With r²SCAN, we obtain for Ti4CrBi2 (I4/mcm) a calculated E_gap of 0.00 eV.
With r²SCAN, we obtain for BaRb₂O₂ (P2₁/c) a calculated E_gap of 1.93 eV.
Calculations on ZnMg₂As₂ (P3m1) (start: r²SCAN) with GW (G₀W₀@r²SCAN) yield a calculated E_gap of 1.40 eV.
With HSE, we obtain for Sn₇Ti₃O₂₀ (Cmmm) a calculated E_gap of 3.73 eV.
With HSE, we obtain for Sr3Hf2O7 (Cmcm) a calculated E_gap of 5.57 eV.
In the lab, SnTiO3 (R-3) shows a band gap of 1.82 eV (powder, diffuse reflectance). With HSE, we obtain for ilmenite-type SnTiO₃ a calculated E_gap of 1.89 eV.
Calculations on NbGa₃Ca₃Si₂O₁₄ (P321) with G0W0 with spin-orbit coupling yield a calculated E_gap of 6.30 eV.
Experimentally, Ti2CuS4 (Fd-3m) has a band gap of 0 eV (a metal, no gap). With r²SCAN, we obtain for cubic Ti₂CuS₄ a calculated E_gap of 0.00 eV.